ordered ReSTe0.75Se0.25 (space group No. 160)
functional: rMS-RPBEl
volume: 21.0 Å³/atom

LuSnSbO6 (space group No. 149)
functional: vdW-DF2
volume: 13.7 Å³/atom

SnZn4Se2Te3 (space group No. 160)
functional: PET-OMAD-S (machine-learned potential)
volume: 24.9 Å³/atom

SrCd2O3 (space group Cmmm)
functional: HSE12s
volume: 16.1 Å³/atom

B2 YIn (space group No. 221)
functional: DFT-HSE06
volume: 26.5 Å³/atom
experimental value: volume 27.65 Å³/atom (diffraction)

Al2NP (space group No. 156), at p = 3 GPa
functional: MACE-MPA-0 (machine-learned potential)
volume: 14.9 Å³/atom

Na4AuI2Cl (space group No. 10)
functional: DFT (LDA)
volume: 26.4 Å³/atom

ordered Cs0.5Rb1.5PdTe2 (space group No. 5)
functional: DFT-PBEsol
volume: 35.0 Å³/atom

Sr2CaI6 (space group No. 189)
functional: DFT (LDA)
volume: 33.5 Å³/atom

CaAg2Ge2 (space group No. 69)
functional: r2SCAN+rVV10
volume: 20.1 Å³/atom
experimental value: CaAg2Ge2 (I4/mmm): volume 20.49 Å³/atom (diffraction)

GaAl4PSb4 (space group R3m)
functional: HISS
volume: 27.0 Å³/atom

ordered Ta0.5Nb0.5Pd5 (space group No. 12)
functional: DFT-HSE06
volume: 15.1 Å³/atom

zinc-blende cadmium selenide
functional: PET-MAD-S 1.6 (machine-learned potential)
volume: 28.9 Å³/atom
experimental value: CdSe (P63mc): volume 28.05 Å³/atom (diffraction)

ordered ZrS1.5Se0.5 (space group No. 6)
functional: r2SCAN+D3(BJ)
volume: 23.3 Å³/atom

LiZnN (space group F-43m), +1% uniaxial strain along [111]
functional: SCAN
volume: 9.6 Å³/atom
experimental value: unstrained LiZnN (F-43m): volume 9.67 Å³/atom (diffraction)

Ru2Si (space group Fm-3m)
functional: TM
volume: 14.5 Å³/atom

In4NSb3 (space group No. 156)
functional: SevenNet-0 (machine-learned potential)
volume: 30.5 Å³/atom

Co2Sn3 (space group No. 164)
functional: DFT (LDA)
volume: 16.9 Å³/atom

ordered In0.5Al0.5P (space group No. 156), (0001) biaxial strain, ε = +1.5%
functional: N12
volume: 22.7 Å³/atom

Ta2W4Mo (space group R-3m), -0.8% uniaxial strain along [0001]
functional: DFT-PBEsol
volume: 16.1 Å³/atom

TiAl3-type Pd3In, at p = 5 GPa
functional: DFT-PBEsol
volume: 15.2 Å³/atom

Ta2WVS8 (space group Pmm2)
functional: rVV10
volume: 19.3 Å³/atom

Ir3PtRh4 (space group R-3m)
functional: DFT-r2SCAN
volume: 14.1 Å³/atom

ZrMoS4 (space group Pmmn), +2.4% uniaxial strain along [100]
functional: r2SCAN+D3(BJ)
volume: 20.1 Å³/atom

C5N4 (space group No. 161), at p = 1.5 GPa
functional: PBEsol+D3(BJ)
volume: 12.1 Å³/atom

MgScCu2Ag2 (space group No. 44)
functional: DFT-HSE06
volume: 17.2 Å³/atom

Zr2Co2FeNi (space group No. 12)
functional: EAM (force field)
volume: 13.7 Å³/atom

MgZn2In2Se6 (space group No. 1)
functional: DFT-r2SCAN
volume: 26.5 Å³/atom

ordered Ba0.5Ca0.5O (space group No. 194)
functional: MACE-MPA-0+D3(BJ) (machine-learned potential)
volume: 17.2 Å³/atom

ordered In0.6Al0.4P0.4As0.6 (space group No. 160), (0001) biaxial strain, ε = +1%
functional: DFT-PBEsol
volume: 25.2 Å³/atom

ordered Cd0.5Zn0.5GeBi2 (space group No. 82), (001) biaxial strain, ε = -3%
functional: DFT-HSE06
volume: 32.3 Å³/atom

SnTe3 (space group No. 123)
functional: MS-PBEl
volume: 31.7 Å³/atom